Simulation summary

SnGeN2 (#160) was studied in PBE (remark: without LO-TO splitting), where its ω_max(Γ) equals 756 cm⁻¹.

NaBeSb (#194) (-2.4% equibiaxial strain in (0001)) was studied in PBEsol+D3 (remark: without LO-TO splitting), where its ω_max(Γ) equals 595 cm⁻¹.

As measured, unstrained CoAl2O4 (Fd-3m) has a highest zone-centre phonon of 755 cm⁻¹ (single crystal, Raman). cobalt blue (CoAl2O4) (+2.4% equibiaxial strain in (001)) was studied in PBEsol (remark: without LO-TO splitting), where its ω_max(Γ) equals 730 cm⁻¹.

KNa2SbCl6 (#83) was studied in PET-MAD-S 1.6 (machine-learned potential) (remark: without LO-TO splitting), where its ω_max(Γ) equals 356 cm⁻¹.

Pb2CGe (#115) was studied in PBE (remark: without LO-TO splitting), where its ω_max(Γ) equals 404 cm⁻¹.

Within r2SCAN, ThB12 (#225) (at p = 5 GPa) (remark: without LO-TO splitting) is found to have an ω_max(Γ) of 985 cm⁻¹.

Measurements on unstrained SrTiO3 (cubic perovskite, Pm-3m) find a highest zone-centre phonon of 546.1 cm⁻¹ (single crystal, 300 K, FTIR reflectivity). Within PBE, cubic SrTiO3 (#221) (+0.8% equibiaxial strain in (001)) (remark: without LO-TO splitting) is found to have an ω_max(Γ) of 509 cm⁻¹.

Within PBE, MnB2 (#191) (-1.2% equibiaxial strain in (11-20)) (remark: not the ground state; without LO-TO splitting) is found to have an ω_max(Γ) of 899 cm⁻¹.

Within PET-OMat-S (machine-learned potential), Ta2Nb2MoC5 (#44) (remark: without LO-TO splitting) is found to have an ω_max(Γ) of 637 cm⁻¹.

Within GFN1-xTB (tight binding), CSi5 (#119) (remark: without LO-TO splitting) is found to have an ω_max(Γ) of 503 cm⁻¹.

Al2O2Se (#139) was studied in LDA (remark: without LO-TO splitting), where its ω_max(Γ) equals 737 cm⁻¹.

K2SbNbO6 (#25) was studied in MACE-MPA-0 (machine-learned potential) (remark: without LO-TO splitting), where its ω_max(Γ) equals 748 cm⁻¹.

When unstrained ZnGa2Se4 (I-4) is measured, the highest zone-centre phonon is 259 cm⁻¹ (room-temperature Raman). Within PBEsol, defect chalcopyrite ZnGa2Se4 (I-4) (+1% biaxial strain in the (001) plane) (remark: without LO-TO splitting) is found to have an ω_max(Γ) of 250 cm⁻¹.

Within PBEsol, PbHfO2S (#123) (at p = 12 GPa) (remark: without LO-TO splitting) is found to have an ω_max(Γ) of 554 cm⁻¹.

Sc2CaZrO6 (R3) was studied in SevenNet-l3i5 (machine-learned potential) (remark: without LO-TO splitting), where its ω_max(Γ) equals 623 cm⁻¹.

Within PET-OMAD-S (machine-learned potential), YSc2N3 (#71) (remark: without LO-TO splitting) is found to have an ω_max(Γ) of 552 cm⁻¹.

Within r2SCAN+rVV10, 1T-SnSe2 (#164) (remark: without LO-TO splitting) is found to have an ω_max(Γ) of 248 cm⁻¹.

Within PBEsol, YLi3 (#225) (remark: without LO-TO splitting) is found to have an ω_max(Γ) of 322 cm⁻¹.

ZnHgSTe (#160) was studied in PBE (remark: without LO-TO splitting), where its ω_max(Γ) equals 285 cm⁻¹.

Within vdW-DF, C15 MgZn2 (remark: without LO-TO splitting) is found to have an ω_max(Γ) of 240 cm⁻¹.

K2NiO2 (#139) was studied in SevenNet-l3i5 (machine-learned potential) (remark: without LO-TO splitting), where its ω_max(Γ) equals 844 cm⁻¹.

Within LDA, GeSi7 (#215) (-3.6% (001) biaxial strain, out-of-plane dimension fixed) (remark: without LO-TO splitting) is found to have an ω_max(Γ) of 529 cm⁻¹.

Within PBE, GaInSb2 (#12) (remark: without LO-TO splitting) is found to have an ω_max(Γ) of 131 cm⁻¹.

Measurements on Si0.75Ge0.25 (diamond-type random alloy, Fd-3m) find a highest zone-centre phonon of 502 cm⁻¹ (film, 300 K, Raman scattering). GeSi3 (#26) (+6.75% shear deformation between [001] and [100]) was studied in r2SCAN (remark: without LO-TO splitting), where its ω_max(Γ) equals 496 cm⁻¹.

Within PET-OMat-S+D3(BJ) (machine-learned potential), Ga4TeSeS2 (#156) (remark: without LO-TO splitting) is found to have an ω_max(Γ) of 322 cm⁻¹.

SnSiGe2O8 (P2/m) (+3.38% shear strain between [001] and [010]) was studied in PET-MAD-S 1.6 (machine-learned potential) (remark: without LO-TO splitting), where its ω_max(Γ) equals 873 cm⁻¹.

Within SevenNet-l3i5 (machine-learned potential), CsSbF6 (R-3) (remark: without LO-TO splitting) is found to have an ω_max(Γ) of 607 cm⁻¹.

Within PBEsol, SnSi4C5 (#8) (remark: without LO-TO splitting) is found to have an ω_max(Γ) of 857 cm⁻¹.

Within PET-OMat-S (machine-learned potential), AgCrS2 (#160) (remark: without LO-TO splitting) is found to have an ω_max(Γ) of 366 cm⁻¹.

Within MACE-MPA-0+D3(BJ) (machine-learned potential), In2SeS (#160) (remark: without LO-TO splitting) is found to have an ω_max(Γ) of 273 cm⁻¹.

PdPtSi2 (P21/m) was studied in PET-OMat-S (machine-learned potential) (remark: without LO-TO splitting), where its ω_max(Γ) equals 386 cm⁻¹.

Within PBEsol, CoSe (#194) (at p = 4 GPa) (remark: without LO-TO splitting) is found to have an ω_max(Γ) of 267 cm⁻¹.